First-principles data

According to DFT-LDA, tetragonal SnMg₃Se₄ (space group P4/mmm) has a calculated band gap of 0.00 eV.
At the DFT (PBEsol) level, orthorhombic La₂Br₄ICl (space group Amm2) (P = 4 GPa) shows a calculated band gap of 2.07 eV.
At the CAM-B3LYP level, monoclinic NiP₂ shows a calculated band gap of 3.66 eV. As measured, it has an optical gap of 0.73 eV (298 K).
According to optB88-vdW, trigonal Zn₂Ni₂NbTi (space group P3̄m1) (+1% [11̄00] uniaxial strain) has a calculated band gap of 0.00 eV.
According to DD-RSH-CAM, rhombohedral TaNa₇O₆ (space group R3) has a calculated band gap of 6.29 eV.
At the r2SCAN meta-GGA level, tetragonal Pb₅SSe₃Te (space group I4mm) shows a calculated band gap of 0.70 eV.
According to HISS, rhombohedral Mo₃Ti₃Sb₂ (space group R32) has a calculated band gap of 0.00 eV.
According to M05, orthorhombic MgSiN₂ (ε = +2.4% along [100], all other strain components zero) has a calculated band gap of 6.72 eV. Experimentally, unstrained MgSiN2 (Pna21) has a band gap of 5.6 eV (X-ray emission and absorption).
At the HSE06 hybrid DFT level, orthorhombic MnCdTe₂ (space group Pmm2) (with the lattice vectors of CdZnTe₂) shows a calculated band gap of 1.72 eV. In the lab, unstrained MnCdTe2 (alloy, F-43m) shows a band gap of 2.2 eV (293 K, optical absorption edge).
At the SG4 level, Mo6Sn2O (space group Fm-3m) shows a calculated band gap of 0.00 eV.
At the DFT (PBEsol) level, TaNb2Mo2Rh (space group I4mm) (at 12 GPa) shows a calculated band gap of 0.00 eV.
According to DFT-LDA, tetragonal Ni₂B (space group I4/mcm) (P = 1.5 GPa) has a calculated band gap of 0.00 eV. When Ni2B (I4/mcm) at ambient pressure is measured, the band gap is 0 eV (metallic, no gap).
At the r2SCAN+D3(BJ) level, tetragonal Nb₅TaSi₄ (space group P4/m) shows a calculated band gap of 0.00 eV.
According to HSE06 hybrid DFT, orthorhombic HfNa₂Rb₂S₄ (space group C222) has a calculated band gap of 3.69 eV.
At the HSE06 hybrid DFT level, SrCaF4 (space group Cmmm) shows a calculated band gap of 8.60 eV.
At the DFT-LDA level, orthorhombic PdPtNi₂V₂ (space group Pmm2) (-1% equibiaxial strain in (100)) shows a calculated band gap of 0.00 eV.